Computed values

ThOPo in No. 129, 2D sheet, layer number N = 1 by r2SCAN+D3(BJ) -> EA 4.2 eV
Cs3Bi2Cl9 in P321, (0001) surface, 9.4 Å film by HSE06 hybrid DFT -> EA 2.9 eV
SrNbNO2 in I4cm, (100) surface, 8.3 Å film by HSE06 hybrid DFT -> EA 2.5 eV
InAsS3, substitutional P on the As site in a sheet, substitution level 1/4 by DFT (PBEsol) -> EA 4.8 eV
Mg6SSe5 in C2/m, (010) surface, 17.2 Å film by optB86b-vdW -> EA 3.9 eV
AgGaSTe (010) in No. 9, 4.2 Å thick by HISS -> EA 3.2 eV
UO3 in P212121, (100) surface, 5.2 Å film by HSE06 hybrid DFT -> EA 4.6 eV
NaScGe2O6 in C2/c, (001) surface, 5.3 Å film by r2SCAN meta-GGA -> EA 3.5 eV
PbSnPo2 in R-3m, (11-20) surface, 9.2 Å film by HSE06 hybrid DFT -> EA 3.9 eV
Ca2Au2PSb (11-20) in No. 156, 8.9 Å thick by HSE06 hybrid DFT -> EA 3.0 eV
WO2F2 in No. 9, 2D sheet, layer number N = 1 by rSCAN -> EA 6.9 eV
tantalum aluminum oxide (Ta2AlO6) in No. 136, (100) surface plane, 9.3 Å thick by DFT-LDA -> EA 4.6 eV
ordered HfS1.5Te0.5 in No. 6, 2D sheet, 2 layers thick by HISS+SOC (remark: doubtful: this k-mesh is coarse for a metal) -> EA 4.8 eV
HfSSe in C2/m, sheet, 1 layer by vdW-DF-cx -> EA 5.2 eV
Sr4O3F2 in C2/m, (010) surface, 7.2 Å film by HSE06 hybrid DFT -> EA 1.2 eV
Cu2SiS3 (010) in No. 43, 5.5 Å thick by r2SCAN+D3(BJ)-ATM (remark: doubtful: the result may owe much to the strain of another method's geometry) -> EA 5.0 eV
BaLaNO in R3m, (11-20) surface, 5.7 Å film by r2SCAN+rVV10 -> EA 1.3 eV
Ba2MgSeO6 (110) in No. 225, 11.2 Å thick by HSE06 hybrid DFT -> EA 3.7 eV
SiN2 in Pa-3, (001) surface, 4.4 Å film by DFT (PBEsol) -> EA 2.8 eV
Zr2TiO6 in P42/mnm, (001) surface, 14.1 Å film by r2SCAN meta-GGA -> EA 1.8 eV
barium cadmium sulfide (BaCdS2) in No. 62, (001) surface plane, 20.7 Å thick by HSE06 hybrid DFT -> EA 4.0 eV
Cu2CdGeSSe3 (010) in No. 8, 8.0 Å thick by BEEF-vdW -> EA 4.6 eV
Zn5SSe2Te2 (100) in No. 119, 6.1 Å thick by r2SCAN+D4 -> EA 3.5 eV
strontium indium oxide (Sr2In2O5), (100) thin film, ≈14-Å-thick layer, indices in the ordered crystal's lattice basis by HISS -> EA 1.8 eV
MgBiO3 in R-3, (11-20) surface, 11.1 Å film by MS0 -> EA 4.5 eV
InGa4PAs4 (100) in No. 44, 8.1 Å thick by HSE06 hybrid DFT -> EA 3.7 eV
RbC in Pnma, (010) surface, 7.0 Å film by r2SCAN meta-GGA -> EA 0.6 eV
MgI2 in R-3m, sheet, 1 layer by HSE06+D3 -> EA 2.5 eV
ordered InP0.2As0.8 (100) in No. 44, 8.5 Å thick by HSE06 hybrid DFT -> EA 3.8 eV
molybdenum telluride (MoTe2) in No. 187, 2D sheet, 2 layers thick by HISS+SOC -> EA 3.8 eV [measured: MoTe2 (P63/mmc): electron affinity = 4.14 eV (film, 5.6 nm, UPS valence edge combined with the Tauc gap)]
GaAl3N3As (11-20) in No. 156, 6.5 Å thick by DFT (PBEsol) -> EA 4.0 eV
Ga3N2P (100) in No. 44, 6.8 Å thick by DFT (PBEsol) -> EA 3.9 eV